Computed values

- orthorhombic NaAuTe in Cmcm, spin polarisation off: r²SCAN+rVV10 volume per atom 28 A^3/atom; vs lab value: NaAuTe (P63/mmc): volume 25.54 Å³/atom (diffraction)
- trigonal SrCd$_2$P$_2$ in P-3m1: r²SCAN+rVV10 volume per atom 24 A^3/atom
- Fe5Al3B2 in P4/mbm: r²SCAN volume per atom 11 A^3/atom
- monoclinic ordered CuGaSe$_{0.5}$S$_{1.5}$ in C2: HSE volume per atom 20 A^3/atom
- orthorhombic Mo$_{16}$Ni$_{31}$Sn in Fmm2: r²SCAN volume per atom 12 A^3/atom
- tetragonal Ba$_8$Sr$_8$Ti$_{15}$SiO$_{48}$ in I4mm: r²SCANh volume per atom 12 A^3/atom
- Nb3GaN in Cmcm: r²SCAN volume per atom 15 A^3/atom
- Li2HgSiO4 in I-42m: r²SCAN volume per atom 11 A^3/atom